Formula	Symmetry	Case	Functional	Remark	Calculated band gap [eV]	experimental value
hexagonal indium bismuthide (InBi)	P6$_{3}$/mmc, No. 194	-	LDA	-	0.00	-
wurtzite gallium phosphide(11-20) surface	-	11.6 Å film	GLLB-SC	-	2.56	GaP (P63mc): band gap = 2.19 eV (nanostructure, film, 10 K, photoluminescence excitation)
monoclinic BiSb$_{3}$SeS$_{2}$Te$_{3}$	Cm, No. 8	-	HSE06@PBE	-	0.84	-
rhombohedral ordered InSe$_{0.5}$S$_{0.5}$	R3m, No. 160	nanosheet, 3 layers	HSE06@PBE	-	1.48	-
t-zirconia(100) surface	-	5.4 Å film	HSE	-	4.10	bulk ZrO2 (tetragonal, P42/nmc): band gap = 5.8 eV
Bi4AsTe4Cl	C2/m	sheet, 2 layers	PBE+D3(BJ)	doubtful: the gap is so narrow that the bands may be crossed or inverted	0.03	-
tetragonal TiNbRu$_{2}$(110) surface	P4/mmm, No. 123	6.5 Å film	LDA	-	0.00	-
rhombohedral Al$_{2}$CS	R3m, No. 160	-	HSEsol	-	1.68	-
trigonal CdHgSSe(11-20) surface	P3m1, No. 156	8.4 Å film	revPBE	-	1.42	-
monoclinic SnGeSb$_{2}$Te$_{5}$(010) surface	Cm, No. 8	12.4 Å film	HSE	-	0.80	-
hexagonal Tl$_{2}$VCS	P-6m2, No. 187	-	GGA-PBEsol	-	0.00	-
CdZn4Se5	I-4m2	(100) surface, 4.0 Å film	LDA	-	2.05	Cd0.2Zn0.8Se (alloy, zincblende, F-43m): band gap = 2.37 eV (film, 300 K, spectroscopic ellipsometry)
tellurium-I	-	-	HSE	-	0.60	band gap = 0.33 eV (0 K)
monoclinic ZrSiN$_{2}$O(010) surface	Cc, No. 9	8.6 Å film	GGA-PBE	-	2.48	-
tetragonal CsTlClI(110) surface	P4mm, No. 99	3.5 Å film	HSE06@PBE	-	3.63	-
Sc2InN3	Immm	(010) surface, 6.9 Å film	HSE	-	2.33	-